First-principles data

With r2SCAN+D3(BJ)-ATM, we obtain for Br2S2Zr (space group C2/m) ((001) biaxial strain, ε = -1%) a volume of 26.3 Å³/atom.

With HISS, we obtain for As4MgSn2Zn (space group I-4) a calculated minimum direct band gap of 1.347 eV and a directionally averaged hole effective mass (harmonic mean) of 0.209 m_0.

With r²SCAN, we obtain for half-Heusler AsIrTi (remark: without LO-TO splitting) an ω_max(Γ) of 259 cm^-1.

Calculations on BrCs2FrI2 (space group Cm) with PET-MAD-S 1.6 (machine-learned potential) yield a modulus of rigidity (Hill average) of 3.60 GPa, a Hill-averaged Young's modulus of 9.43 GPa, a Poisson's ratio (Voigt–Reuss–Hill average) of 0.309, an aggregate compressional wave velocity V_P of 1.804 km s⁻¹, an isotropic aggregate V_S of 0.948 km s⁻¹ and a Debye temperature from elastic wave velocities of 82.12 K.

Calculations on As2NaO7Y (space group C2) (+1% [100] uniaxial strain) with PET-OMAD-S (machine-learned potential) yield a volume of 14.7 Å³/atom.

Calculations on As2CoLaNi (space group F222) with PBEsol+SOC yield a D(E) averaged from about 0.4 eV below to about 0.4 eV above E_F of 0.833 states/eV per atom, a maximum local spin moment of 0.493 μ_B and a maximum magnitude of the site-projected orbital moment of 0.062 μ_B.

Calculations on Ni2Si2Ta (space group I4/mmm) with MACE-MPA-0 (machine-learned potential) yield a volume of 12.7 Å³/atom.

Calculations on r-BN (space group R3m) (+0.75% biaxial strain in the (0001) plane) with HSE06+BSE yield a binding energy E_bind of the lowest momentum-direct exciton of 0.828 eV, an energy of the first bright exciton of 5.143 eV and a refractive index at 589 nm including excitonic effects of 2.215. Experiment gives unstrained BN (hexagonal, P63/mmc) an exciton binding energy of 130 meV. Experiment gives unstrained BN (phase not stated) a refractive index of 2.1 (long-wavelength electronic limit).

Calculations on CrNi8V (space group P4/m) ((001) biaxial strain, ε = -1.2%) with HSE06 yield a volume of 10.5 Å³/atom.

With AM05, we obtain for Au3Cu2In (space group P-6m2) (on the lattice of Au3Ag2In) (remark: doubtful) a D(E) averaged from about 0.2 eV below to about 0.2 eV above E_F of 0.305 states/eV per atom.

Calculations on AgSe2Y (space group C2/m) with PET-OMAD-S (machine-learned potential) yield a modulus of rigidity (Hill average) of 19.10 GPa, a Hill-averaged Young's modulus of 49.96 GPa, a largest normal-mode wavenumber at the simulation cell's Brillouin-zone center of 198.9 cm^-1, a Poisson's ratio (Voigt–Reuss–Hill average) of 0.307, an aggregate compressional wave velocity V_P of 3.414 km s⁻¹ and an isotropic aggregate V_S of 1.800 km s⁻¹.

With HSE06, we obtain for Au2Si (space group Fm-3m) a volume of 17.9 Å³/atom.

Calculations on Ni2Sc2Si (space group Immm) ((001) biaxial strain, ε = -0.75%) with HSE06 yield a wavenumber of the lowest-lying optical phonon at the Brillouin zone centre (negative if imaginary) of 164.4 cm^-1.

With r2SCAN+SOC, we obtain for Ta3Nb4 (space group I4/mmm) (-1.6% biaxial strain in the (001) plane) a volume of 17.8 Å³/atom.

Calculations on Ca4PTe2Cl (space group I4/mmm) with r²SCAN yield a directionally averaged hole effective mass (harmonic mean) of 0.869 m_0.

With PBEsol, we obtain for As2Cs3Cu2Rb (space group Pm) a volume of 32.4 Å³/atom.

Calculations on rock-salt indium nitride (+0.5% [111] uniaxial strain) with HSE06 yield a calculated bandgap of 1.01 eV. In experiments on unstrained InN (P63mc), the band gap is 0.7 eV (photoluminescence).

With PET-OMat-S (machine-learned potential), we obtain for PtYZr (space group P4/nmm) a compression modulus of 84 GPa.

With B1WC, we obtain for Na2SrO2 (space group P-3m1) a calculated minimum direct band gap of 4.032 eV.

Calculations on Ga4HfPt2Zr (space group Amm2) (under 12 GPa) with r²SCAN yield a D(E) averaged from about 0.2 eV below to about 0.2 eV above E_F of 0.308 states/eV per atom.

With PET-OMAD-S (machine-learned potential), we obtain for Mg2Si (space group P4/nmm) a heat of formation of -0.08 eV atom⁻¹. Measurements on Mg2Si (cubic, Fm-3m) find a formation enthalpy of -0.2197 eV/atom.

With HSE06, we obtain for As3CuO8 (space group C2/m) (remark: doubtful: it relaxed to a cell whose proportions differ from the given one's by over 8%) a volume of 14.3 Å³/atom.

With HISS, we obtain for NTi4 (space group Cmmm) (remark: without LO-TO splitting) an ω_max(Γ) of 608 cm^-1.

Calculations on Al3N4Sc (space group Amm2) (under 10 GPa) with r²SCAN yield a volume of 10.9 Å³/atom.